Within MACE-MPA-0 (machine-learned potential), PtNi2Si4 (platinum nickel silicide) [#166] (remark: without LO-TO splitting) is found to have a highest-frequency Γ mode without LO–TO splitting of 356 cm-1.
ZnPb2Ge2O7 [#113] (on the lattice of Ca2ZnGe2O7) was studied in r²SCAN, where its conduction-band effective mass equals 0.39 m_e.
Ta2Hf2Se7Te [#6] was studied in r²SCAN+D3(BJ), where its a equals 6.309 angstrom, its unit-cell parameter b equals 3.640 angstrom, its cell parameter along the c axis equals 12.67 angstrom, its volumetric mass density equals 7.986 g/cm^3, its mean distance to the closest neighbouring atom equals 2.640 angstrom and its conventional unit cell angle β equals 90.03 °.
Ba2MnSe4 (barium manganese selenide) [#69] (-2% uniaxial strain along [100]) was studied in PBEsol+DMFT (remark: not the ground state), where its calculated bandgap energy equals 0.00 eV.
Within r²SCAN, intermetallic FePtNi4 [#65] (+4.5% biaxial strain in the (100) plane) is found to have an a of 3.422 angstrom, a unit-cell parameter b of 11.15 angstrom, a cell parameter along the c axis of 3.796 angstrom, a volumetric mass density of 11.14 g/cm^3, a mean distance to the closest neighbouring atom of 2.489 angstrom and a d_min(Ni–first shell) of 2.409 angstrom.
Within PET-MAD-S 1.6 (machine-learned potential), In5GaP6 (indium gallium phosphide) [#12] is found to have a ΔHf of -0.08 eV/atom.
Zr3N [P6322] was studied in GGA-PBEsol, where its V/N equals 17.7 A^3/atom.
Experiment gives C22F14 (P21/c) a = 15.51, b = 4.49, c = 11.449 Å (single crystal, single-crystal diffraction, on the paper's own axes). Within HSE06+D3, C22F14 [#14] (-1% biaxial strain in the (010) plane) is found to have an a of 15.26 angstrom, a unit-cell parameter b of 4.598 angstrom, a cell parameter along the c axis of 11.48 angstrom, a volumetric mass density of 2.188 g/cm^3, a mean distance to the closest neighbouring atom of 1.345 angstrom and a d_min(F–first shell) of 1.325 angstrom.
HfBaAs2O8 [#164] was studied in r²SCAN, where its ΔHf equals -2.45 eV/atom.
y-Y2Si2O7 was studied in DD-r²SCANH, where its calculated minimum vertical band gap equals 8.742 eV.
Y2TiNiSi2 (yttrium titanium nickel silicide) [#115] was studied in GGA-PBEsol, where its V/N equals 18.4 A^3/atom.
Within mBJ, NaBiPb2O6 (sodium bismuth lead oxide) [#99] (remark: doubtful) is found to have a directionally averaged hole effective mass (harmonic mean) of 1.855 m_e.
Within HSE06+BSE, BaSF6 [#5] is found to have a median energy of optical transitions of 9.796 eV.
intermetallic Sc2TiIn [#123] (on the lattice of Sc2ZrIn) was studied in LAK, where its N(E) within ~0.2 eV of EF equals 1.164 states/eV per atom and its average electron speed at the Fermi level equals 2.847 10⁵ m/s.
W3Pt [Pm-3n] (-1% biaxial strain in the (001) plane) was studied in HSE, where its calculated bandgap energy equals 0.00 eV.
intermetallic ZnAuAg3 [#1] was studied in GGA-PBEsol, where its ΔHf equals -0.06 eV/atom.